DFT results

Compound  Symmetry  Case  Method  Remark  Result  observed
cubic Laves phase HfCo2  -  ferromagnetic  DFT-PBEsol  -  electronic density of states near the Fermi level (within about 0.2 eV) 1.254 states/eV per atom; spin polarization near EF -44.80 %; largest local spin magnetic moment μ_spin 0.778 μB  -
YCoS3  Pm-3m  -  PET-OMat-S (machine-learned potential)  without LO-TO splitting  highest Γ-point phonon frequency 289 cm⁻¹  -
AlGaP2  R3m  -  DFT-PBE  -  mass density 3.156 g/cm3; mean nearest-neighbour distance 2.383 Å; unit-cell edge length a 3.894 Å; unit-cell edge length c 19.07 Å; average distance from the P site to its 4 nearest neighbors 2.384 Å  -
cubic SrTiO3  -  -  optB88-vdW  -  volume per atom 12 Å^3/atom  volume = 11.91 Å³/atom (diffraction)